DFT results

Q: What does DFT (PBEsol) give for Ga<sub>2</sub>SeTe<sub>2</sub> (space group Imm2) (+0.75% uniaxial strain parallel to [100])?
A: The calculated minimum vertical band gap is 0.953 eV.
When unstrained Ga2SeTe2 (defect zincblende with ordered vacancy planes, F-43m) is measured, the band gap is 1.22 eV (optical transmission and reflectance).

Task: estimate the r²SCAN+D3(BJ) result for ordered NbS<sub>0.5</sub>Se<sub>0.5</sub>Te (space group P3m1) (P3m1 atomic arrangement with 31% mixed pairs).
Answer: volume per atom 24.0 Å^3/atom